Calculated properties

Ta5VRhSb in Pmm2 / r2SCAN+rVV10 / volume 17.1 Å3/atom
ordered ScSe0.2S0.8 in Immm / r2SCAN meta-GGA / volume 18.2 Å3/atom
YGeTaO6 in P312 / N12 / 193 nm extinction coefficient 0.660
CaSiSe3 in Pm-3m / MACE-MPA-0 (machine-learned potential) / compression modulus 46 GPa
HfZrPtS6 in P3m1 / HSE06+D3(BJ) / computed direct band gap 1.992 eV
NpCo2 in Fd-3m / GGA-PBEsol (remark: doubtful: the run may have ended in a false, metastable or unconverged electronic or spin state) / lattice parameter along the a axis 6.731 Å / calculated density 15.46 g/cc / average nearest-neighbor distance 2.517 Å / shortest bond length from Np to its first coordination sphere 2.791 Å / maximum distance from Np to its first-shell neighbors 2.915 Å; vs experimental value: a = 7.043 Å (powder diffraction)
PbH4 in C2/c / evGW@r2SCAN / computed band gap 7.70 eV
CaNiSi2 in R-3m / HSE06 hybrid DFT / volume 17.5 Å3/atom
Ti2NbAl9 in C2/m / r2SCAN meta-GGA / DOS near EF (about ±0.4 eV) 0.333 states/eV per atom
SrCd2Cl6 in C2/m / GGA-PBEsol / electron effective mass 0.43 m_e
Bi2Te3-type In2Te3 / TM / DOS near EF (about ±0.2 eV) 0.259 states/eV per atom
Y2AuPd3 in P4mm, [100] axis strained uniaxially by +1% / BLYP (remark: doubtful) / DOS near EF (about ±0.2 eV) 0.400 states/eV per atom